First-principles data

Formula; Symmetry; System; Theory; B0 [GPa]; experiment
Hf2Ta2C3; R-3m; -; r2SCAN; 256; -
trigonal TlInTeO6; P321; -; r2SCAN; 147; -
tetragonal Hf2SiB; I41md; -; r2SCAN; 183; -
hexagonal Sc3Hf3BeGe2; P-62m; -; PBEsol; 99; -
A15 Cr3Si; -; spin-restricted; r2SCAN; 269; -
tetragonal Ti2ReCo2Be; P4/mmm; -; PBEsol; 212; -
α-cristobalite SiO2; -; -; r2SCAN; 15; bulk modulus 16.4 GPa (single crystal, Brillouin scattering)
monoclinic Sc5HfN5; C2/m; -; r2SCAN; 193; -
hexagonal LiCuS; P63/mmc; -; r2SCAN; 59; -
Ta3Re3Co2B; P-62m; -; r2SCAN; 273; -
Zr2TaNb2Al15; I4/mmm; -; r2SCAN; 125; -
X2-Y2SiO5; C2/c; -; r2SCAN; 99; bulk modulus 108 GPa (X2, ceramic)